- Cu2BaGeS4 in P3121, trigonal, r2SCAN-optimized structure: CAM-B3LYP calculated Eg (direct) 5.14 eV [measured: band gap = 2.49 eV (UV-vis diffuse reflectance)]
- orthorhombic Cu3YBa2O7: r²SCAN, harmonic (remark: the same as without the splitting, since it is a metal in r²SCAN) highest phonon frequency as q → 0 including the nonanalytic term 576 1/cm
- Ce15B8N25 in R-3c, rhombohedral: GGA-PBEsol magnetization M 0.00 μ_B/atom
- antifluorite Rb2O: HSEsol E_form -0.93 eV per atom [measured: formation enthalpy = -339 kJ/mol, or -1.171 eV/atom (298 K)]
- pyrite-type NiS2 in Pa-3, cubic: optB86b-vdW (remark: in its own antiferromagnetic order) magnetization M 0.00 μ_B/atom
- W2ZrO8 in P213, cubic: vdW-DF3-opt2 bulk modulus 95 GPa [measured: bulk modulus = 72.5 GPa (cubic)]
- GdFeO3 in Pnma: r²SCAN+D3 atomic volume 11.4 Å³ per atom [measured: volume = 11.50 Å³/atom (diffraction)]
- LaSbS2Br2 in P21/c, monoclinic: revPBE (remark: it relaxed far from the starting structure) E_form -1.30 eV per atom
- Nb2K4S11 in Pca21, orthorhombic: PBE0 calculated Eg (direct) 3.05 eV
- gillespite (FeBaSi4O10): GGA-PBE atomic volume 14.8 Å³ per atom [measured: volume = 14.19 Å³/atom (diffraction)]
- α-SnS in Pnma: revPBE (remark: of the electrons alone, at long wavelengths) refractive index 3.28, n_max − n_min 0.164 [measured: SnS (Pnma): refractive index = 3.6 (single crystal, doped, infrared reflectivity)]
- chalcopyrite-type ZnGeP2: r²SCAN highest phonon frequency as q → 0 including the nonanalytic term 403 1/cm
- GaTiCo2 in Fm-3m, cubic: GGA-PBE magnetization M 0.25 μ_B/atom [measured: saturation moment per atom = 0.2 μB (L2_1)]
- B2 GaNi in Pm-3m, cubic: optB88-vdW E_form -0.30 eV per atom [measured: formation enthalpy = -89.81 kJ/mol, or -0.4654 eV/atom (powder, 298 K, direct synthesis calorimetry)]
- ZnBaF4 in Cmc21, orthorhombic: BEEF-vdW modulus of elasticity in shear (isotropic) 21.7 GPa, isotropic Young's modulus 57.2 GPa, orientation-averaged Poisson's ratio 0.319, c11 107 GPa, c12 37.8 GPa, c13 55.4 GPa
- TbRbSe2 in R-3m, rhombohedral: r²SCAN+D3 a 4.208 Å, c 23.687 Å [measured: a = 4.22, c = 23.631 Å (153 K, diffraction)]
- AlSrLiF6 in P-31c, trigonal: r²SCAN c33 105 GPa, c44 45.8 GPa, c66 32.7 GPa
- pyrite-type NiSe2: PBE+D3 (remark: D3 may have made this false) calculated band-gap energy 0.00 eV
- Ba2In2Se5 in Pbca: r²SCAN0 a 12.321 Å, b 13.758 Å, c 13.282 Å [measured: a = 12.225, b = 13.657, c = 13.182 Å (diffraction, on the paper's own axes)]
- rock-salt AgCl in Fm-3m: LDA (remark: of the electrons alone, at long wavelengths) refractive index 2.42, n_max − n_min 0.000 [measured: refractive index = 1.9803 (at 10000 nm, 297.05 K)]
- cubic Laves phase Fe2Gd: BLYP atomic volume 16.9 Å³ per atom
- cubic SnBaO3: B3LYP total (electronic + ionic) dielectric constant 21.1 [measured: static permittivity = 18 (cubic perovskite)]
- fluorite TbO2, explicit 4f valence electrons: GGA-PBEsol local spin moment on Tb 6.22 Bohr magnetons [measured: ordered moment = 6.25 μB (for Tb)]
- wurtzite CdSe, r2SCAN+rVV10 optimized structure: G0W0@r²SCAN calculated Eg (direct) 1.89 eV [measured: band gap = 1.7 eV (bulk)]
- GdC2 in I4/mmm, tetragonal: BLYP (remark: in its own antiferromagnetic order) magnetization M 0.00 μ_B/atom
- Bi4GeTe7 in P-3m1, trigonal: HSE06, corrected for spin-orbit coupling E_form -0.15 eV per atom [measured: formation enthalpy = -191 kJ/mol]
- ZnHoCsTe3 in Cmcm, orthorhombic: revTPSS atomic volume 36.1 Å³ per atom [measured: volume = 35.31 Å³/atom (153 K, diffraction)]
- CeB4 in P4/mbm: r²SCAN-L a 7.188 Å, c 4.081 Å [measured: a = 7.205, c = 4.09 Å (UB4 type, X-ray diffraction)]
- CsBi3Se5 in Pnma: r²SCAN+rVV10 atomization energy per atom 3.12 eV per atom
- Al3Ni2Ce in P6/mmm, hexagonal: vdW-DF3-opt2 local spin moment on Ce 0.00 Bohr magnetons
- chalcopyrite-type ZnSiP2: GGA-PBEsol modulus of elasticity in shear (isotropic) 55.4 GPa, isotropic Young's modulus 139 GPa, orientation-averaged Poisson's ratio 0.251, c11 144 GPa, c12 64.4 GPa, c13 68.7 GPa
- Re4Si7 in Cm: r²SCAN, corrected for spin-orbit coupling E_form -0.39 eV per atom